Simulation summary

Q: What does r²SCAN give for TiAuAl [P6<sub>3</sub>/mmc, no. 194] (no spin)?
A: The bulk modulus B<sub>0</sub> is 144 GPa.

Q: What does r²SCAN give for rock-salt ScSb [Fm-3m, no. 225] (no spin)?
A: The bulk modulus B<sub>0</sub> is 71 GPa.
As measured, ScSb (Fm-3m) has a bulk modulus of 58 GPa (powder, synchrotron X-ray diffraction under pressure).

Q: What does PBE give for ZrO2 [C2/c]?
A: The bulk modulus B<sub>0</sub> is 164 GPa.
Experimentally, ZrO2 (phase not stated) has a bulk modulus of 212 GPa.

Q: What does r²SCAN give for Na<sub>5</sub>P<sub>3</sub>O<sub>10</sub> [C2/c, no. 15]?
A: The bulk modulus B<sub>0</sub> is 49 GPa.

Task: estimate the r2SCAN+rVV10 result for Hg<sub>3</sub>O<sub>2</sub>(SO<sub>4</sub>) [P-1, no. 2].
Answer: bulk modulus B<sub>0</sub> 58 GPa

Task: estimate the r2SCAN+rVV10 result for TlCuTe [Pnma].
Answer: bulk modulus B<sub>0</sub> 51 GPa

Q: What does r2SCAN+rVV10 give for Tl<sub>2</sub>PS<sub>3</sub> [P-1, no. 2]?
A: The bulk modulus B<sub>0</sub> is 19 GPa.

Q: What does r2SCAN+rVV10 give for Rb<sub>3</sub>Mg<sub>2</sub>PbBi<sub>3</sub> [Pmmn, no. 59]?
A: The bulk modulus B<sub>0</sub> is 21 GPa.

Task: estimate the r²SCAN result for ZrNb<sub>3</sub> [Fm-3m, no. 225].
Answer: bulk modulus B<sub>0</sub> 147 GPa

Task: estimate the r2SCAN+rVV10 result for UO<sub>2</sub>Br<sub>2</sub> [Pnma, no. 62].
Answer: bulk modulus B<sub>0</sub> 32 GPa

Task: estimate the r²SCAN result for NbCo<sub>2</sub>Al<sub>5</sub> [I4/mmm, no. 139].
Answer: bulk modulus B<sub>0</sub> 157 GPa

Task: estimate the PBE result for Co<sub>2</sub>FeS<sub>6</sub> [Pnnm, no. 58].
Answer: bulk modulus B<sub>0</sub> 134 GPa